Within PBEsol, ZrLa<sub>2</sub>N<sub>3</sub> [No. 164] is found to have a lowest optical-branch frequency at the BZ center (negative for an imaginary mode) of 94.27 cm⁻¹, a phonon resistivity ρ<sub>ph</sub> perpendicular to c at T = 300 K of 21.77 uOhm cm, a ρ<sub>ph</sub>(300 K) along c of 25.35 uOhm cm, an EPC constant λ of 0.457 and an average distance an electron travels between collisions at 300 K of 7.457 nm. AlScN<sub>2</sub> [No. 160] was studied in r²SCAN, where its lowest optical-branch frequency at the BZ center (negative for an imaginary mode) equals 74.66 cm⁻¹, its average high-frequency dielectric constant equals 5.426, its direction-averaged n(0) equals 2.329 and its double refraction (n<sub>e</sub> − n<sub>o</sub>) equals -0.077. PbHOBr [No. 186] was studied in SevenNet-l3i5 (machine-learned potential), where its lowest optical-branch frequency at the BZ center (negative for an imaginary mode) equals 21.63 cm⁻¹. Experiment gives Ga2Ru (Fddd) a thermal conductivity of 7 W/(m K) (polycrystal, 95% dense, 295 K, laser flash). Within r²SCAN, Ga<sub>2</sub>Ru [No. 70] is found to have a lowest optical-branch frequency at the BZ center (negative for an imaginary mode) of 78.71 cm⁻¹, a κ<sub>l</sub>,avg (300 K) of 7.806 W/(m K) and an average lattice thermal conductivity of the isotopically pure crystal at 300 K of 8.040 W/(m K). CaRb<sub>2</sub>Cl<sub>2</sub>I<sub>2</sub> [No. 139] was studied in LDA, where its lowest optical-branch frequency at the BZ center (negative for an imaginary mode) equals 33.95 cm⁻¹. Within PET-OMat-S+D3(BJ) (machine-learned potential), IrCaCsH<sub>6</sub> [No. 216] is found to have a lowest optical-branch frequency at the BZ center (negative for an imaginary mode) of 66.57 cm⁻¹. Al<sub>2</sub>In<sub>2</sub>P<sub>3</sub>As [No. 115] (-1.5% uniaxial strain along [110]) was studied in GFN1-xTB (tight binding), where its lowest optical-branch frequency at the BZ center (negative for an imaginary mode) equals 29.26 cm⁻¹. ZnBiAsO [No. 166] was studied in SevenNet-0 (machine-learned potential), where its lowest optical-branch frequency at the BZ center (negative for an imaginary mode) equals 32.00 cm⁻¹.